Q: What does HSEsol give for cubic EuTiO₃?
A: The bulk modulus is 209 GPa.
Measurements on EuTiO3 (Pm-3m) find a bulk modulus of 180.9 GPa (cubic perovskite, powder, 300 K, high-pressure x-ray diffraction).

Task: estimate the DFT-PBEsol result for spinel ZnCr₂S₄.
Answer: bulk modulus 97 GPa
As measured, it has a bulk modulus of 96 GPa (300 K, synchrotron powder XRD in a diamond anvil cell with helium).